formula; symmetry; system; method; average volume per atom [Å^3/atom]; experiment
Bi2GeO5; Cmc2_1; +1.5% isotropic strain within the (001) plane; DFT-PBEsol; 14.8; unstrained Bi2GeO5 (Cmc21): volume = 14.46 Å³/atom (diffraction)
ZrPd6Bi; P4/mmm; -; DFT-PBEsol; 16.2; -
ZrIr6Al; P4/mmm; -1% uniaxial strain along [001]; DFT (r2SCAN); 14.7; -
V6RhGa; Pm-3; -1.5% isotropic strain within the (110) plane; PET-OMAD-S (machine-learned potential); 12.9; -
MnNbRh2; P4/mmm; -; DFT-PBEsol; 14.3; -
TiMoS4; P-6m2; -; rev-vdW-DF2; 18.3; -
CdS; P3m1; -; DFT (r2SCAN); 25.5; CdS (F-43m): volume = 24.81 Å³/atom (diffraction)
SrCa3Ir2Ag2N2; Pmna; -; r²SCAN+SOC; 20.0; -
NbW4CrN6; P-6m2; without spin polarization; DFT (r2SCAN); 10.0; -
Rb2LiScH6; Fm-3m; -; DFT-PBEsol; 14.6; -
LaRu12B6; R-3m; -; hybrid DFT (HSE06); 12.3; -
BiZnPTe; R-3m; +1% isotropic strain within the (0001) plane; HSE06+D3; 26.1; -